{"formula": "SnV2O6", "sg": "No. 12", "xc": "Boltzmann equation in the hybrid HSE06", "relative coherence contribution to the lattice thermal conductivity at room temperature (HSE06) [%]": 3.26, "mean fractional phonon linewidth ⟨Γ/ω⟩ at room temperature from HSE06 [%]": 2.2}
{"formula": "Li2GeO3", "sg": "Cmc21", "xc": "Boltzmann equation in the hybrid HSE06", "relative coherence contribution to the lattice thermal conductivity at room temperature (HSE06) [%]": 3.72, "κL,max/κL,min at room temperature (HSE06, BTE)": 1.80, "LTC in the most thermally resistive direction at room temperature from the phonon Boltzmann equation at the HSE06 level [W/m-K]": 7.86, "mean fractional phonon linewidth ⟨Γ/ω⟩ at room temperature from HSE06 [%]": 1.8, "direction-averaged lattice thermal conductivity κ_lat at room temperature from the HSE06 phonon BTE [W/m-K]": 10.63}
{"formula": "LuAgTe2", "sg": "No. 156", "xc": "Boltzmann equation in the hybrid HSE06", "relative coherence contribution to the lattice thermal conductivity at room temperature (HSE06) [%]": 13.43, "κL,max/κL,min at room temperature (HSE06, BTE)": 1.45, "LTC in the most thermally resistive direction at room temperature from the phonon Boltzmann equation at the HSE06 level [W/m-K]": 0.69, "mean fractional phonon linewidth ⟨Γ/ω⟩ at room temperature from HSE06 [%]": 7.1, "direction-averaged lattice thermal conductivity κ_lat at room temperature from the HSE06 phonon BTE [W/m-K]": 0.90}
{"formula": "MgCd2(PO4)2", "sg": "P-1", "xc": "Boltzmann equation in the hybrid HSE06", "relative coherence contribution to the lattice thermal conductivity at room temperature (HSE06) [%]": 9.45, "κL,max/κL,min at room temperature (HSE06, BTE)": 1.56, "LTC in the most thermally resistive direction at room temperature from the phonon Boltzmann equation at the HSE06 level [W/m-K]": 2.37, "mean fractional phonon linewidth ⟨Γ/ω⟩ at room temperature from HSE06 [%]": 3.3, "direction-averaged lattice thermal conductivity κ_lat at room temperature from the HSE06 phonon BTE [W/m-K]": 2.93}
{"formula": "SrZnAsF", "sg": "No. 129", "xc": "Boltzmann equation in the hybrid HSE06", "relative coherence contribution to the lattice thermal conductivity at room temperature (HSE06) [%]": 3.65, "κL,max/κL,min at room temperature (HSE06, BTE)": 1.68, "LTC in the most thermally resistive direction at room temperature from the phonon Boltzmann equation at the HSE06 level [W/m-K]": 2.67, "mean fractional phonon linewidth ⟨Γ/ω⟩ at room temperature from HSE06 [%]": 2.4, "direction-averaged lattice thermal conductivity κ_lat at room temperature from the HSE06 phonon BTE [W/m-K]": 3.87}
{"formula": "SnV3O8", "sg": "No. 1", "xc": "Boltzmann equation in the hybrid HSE06", "relative coherence contribution to the lattice thermal conductivity at room temperature (HSE06) [%]": 4.08, "mean fractional phonon linewidth ⟨Γ/ω⟩ at room temperature from HSE06 [%]": 1.4}
{"formula": "tetragonal calcium wolframate", "xc": "Boltzmann equation in the hybrid HSE06", "relative coherence contribution to the lattice thermal conductivity at room temperature (HSE06) [%]": 14.64, "κL,max/κL,min at room temperature (HSE06, BTE)": 1.05, "LTC in the most thermally resistive direction at room temperature from the phonon Boltzmann equation at the HSE06 level [W/m-K]": 2.30, "mean fractional phonon linewidth ⟨Γ/ω⟩ at room temperature from HSE06 [%]": 3.2, "direction-averaged lattice thermal conductivity κ_lat at room temperature from the HSE06 phonon BTE [W/m-K]": 2.37, "expt.": "thermal conductivity = 4.6 W/(m K) (single crystal)"}
{"formula": "SrSnO3 (strontium tin oxide)", "sg": "No. 148", "xc": "Boltzmann equation in the hybrid HSE06", "relative coherence contribution to the lattice thermal conductivity at room temperature (HSE06) [%]": 3.43, "κL,max/κL,min at room temperature (HSE06, BTE)": 1.35, "LTC in the most thermally resistive direction at room temperature from the phonon Boltzmann equation at the HSE06 level [W/m-K]": 6.08, "mean fractional phonon linewidth ⟨Γ/ω⟩ at room temperature from HSE06 [%]": 1.8, "direction-averaged lattice thermal conductivity κ_lat at room temperature from the HSE06 phonon BTE [W/m-K]": 7.52, "expt.": "SrSnO3 (Pnma): thermal conductivity = 4.5 W/(m K) (polycrystal, 295 K)"}
{"formula": "ZrSi2O6", "sg": "C2/c", "xc": "Boltzmann equation in the hybrid HSE06", "relative coherence contribution to the lattice thermal conductivity at room temperature (HSE06) [%]": 3.36, "κL,max/κL,min at room temperature (HSE06, BTE)": 1.59, "LTC in the most thermally resistive direction at room temperature from the phonon Boltzmann equation at the HSE06 level [W/m-K]": 8.15, "mean fractional phonon linewidth ⟨Γ/ω⟩ at room temperature from HSE06 [%]": 1.2, "direction-averaged lattice thermal conductivity κ_lat at room temperature from the HSE06 phonon BTE [W/m-K]": 10.01}
{"formula": "Mg2AsN3", "sg": "No. 36", "xc": "Boltzmann equation in the hybrid HSE06", "relative coherence contribution to the lattice thermal conductivity at room temperature (HSE06) [%]": 0.64, "κL,max/κL,min at room temperature (HSE06, BTE)": 1.26, "LTC in the most thermally resistive direction at room temperature from the phonon Boltzmann equation at the HSE06 level [W/m-K]": 40.41, "mean fractional phonon linewidth ⟨Γ/ω⟩ at room temperature from HSE06 [%]": 0.6, "direction-averaged lattice thermal conductivity κ_lat at room temperature from the HSE06 phonon BTE [W/m-K]": 44.51}
{"formula": "IrSb2", "sg": "No. 14", "xc": "Boltzmann equation in the hybrid HSE06", "relative coherence contribution to the lattice thermal conductivity at room temperature (HSE06) [%]": 0.33, "κL,max/κL,min at room temperature (HSE06, BTE)": 1.24, "LTC in the most thermally resistive direction at room temperature from the phonon Boltzmann equation at the HSE06 level [W/m-K]": 19.21, "mean fractional phonon linewidth ⟨Γ/ω⟩ at room temperature from HSE06 [%]": 0.2, "direction-averaged lattice thermal conductivity κ_lat at room temperature from the HSE06 phonon BTE [W/m-K]": 21.95}
{"formula": "MgGe(PO4)2", "sg": "No. 12", "xc": "Boltzmann equation in the hybrid HSE06", "relative coherence contribution to the lattice thermal conductivity at room temperature (HSE06) [%]": 6.43, "κL,max/κL,min at room temperature (HSE06, BTE)": 2.95, "LTC in the most thermally resistive direction at room temperature from the phonon Boltzmann equation at the HSE06 level [W/m-K]": 3.10, "mean fractional phonon linewidth ⟨Γ/ω⟩ at room temperature from HSE06 [%]": 2.4, "direction-averaged lattice thermal conductivity κ_lat at room temperature from the HSE06 phonon BTE [W/m-K]": 6.72}
{"formula": "NaCu3O2", "sg": "No. 72", "xc": "Boltzmann equation in the hybrid HSE06", "relative coherence contribution to the lattice thermal conductivity at room temperature (HSE06) [%]": 3.68, "κL,max/κL,min at room temperature (HSE06, BTE)": 1.97, "LTC in the most thermally resistive direction at room temperature from the phonon Boltzmann equation at the HSE06 level [W/m-K]": 4.17, "mean fractional phonon linewidth ⟨Γ/ω⟩ at room temperature from HSE06 [%]": 1.8, "direction-averaged lattice thermal conductivity κ_lat at room temperature from the HSE06 phonon BTE [W/m-K]": 6.39}
{"formula": "SrHfO3", "sg": "Pnma", "xc": "Boltzmann equation in the hybrid HSE06", "relative coherence contribution to the lattice thermal conductivity at room temperature (HSE06) [%]": 11.97, "κL,max/κL,min at room temperature (HSE06, BTE)": 1.04, "LTC in the most thermally resistive direction at room temperature from the phonon Boltzmann equation at the HSE06 level [W/m-K]": 4.33, "mean fractional phonon linewidth ⟨Γ/ω⟩ at room temperature from HSE06 [%]": 2.8, "direction-averaged lattice thermal conductivity κ_lat at room temperature from the HSE06 phonon BTE [W/m-K]": 4.42, "expt.": "thermal conductivity = 4.54 W/(m K) (orthorhombic perovskite, ceramic, 298 K, 91% dense, laser flash)"}
{"formula": "crednerite CuMnO2", "xc": "Boltzmann equation in the hybrid HSE06", "relative coherence contribution to the lattice thermal conductivity at room temperature (HSE06) [%]": 0.53, "mean fractional phonon linewidth ⟨Γ/ω⟩ at room temperature from HSE06 [%]": 1.7}
{"formula": "Ag2CdGeTe4", "sg": "No. 82", "xc": "Boltzmann equation in the hybrid HSE06", "relative coherence contribution to the lattice thermal conductivity at room temperature (HSE06) [%]": 6.95, "κL,max/κL,min at room temperature (HSE06, BTE)": 1.05, "LTC in the most thermally resistive direction at room temperature from the phonon Boltzmann equation at the HSE06 level [W/m-K]": 1.24, "mean fractional phonon linewidth ⟨Γ/ω⟩ at room temperature from HSE06 [%]": 4.6, "direction-averaged lattice thermal conductivity κ_lat at room temperature from the HSE06 phonon BTE [W/m-K]": 1.26}